Calculated properties

Task: estimate the r²SCAN result for α-lithium orthoborate (r2SCAN+rVV10 optimized structure) (remark: of the electrons alone, at long wavelengths).
Answer: refractive index 1.59 and birefringence 0.0673

Task: estimate the HSE result for perovskite gadolinium scandate (geometry optimized at the r²SCAN-D4 level) (remark: on the structure from r²SCAN+D4, of the electrons alone, at long wavelengths).
Answer: refractive index 2.05 and birefringence 0.0491
In experiments on GdScO3 (Pnma), the refractive index is 2.17 (film, ellipsometry at 400 nm).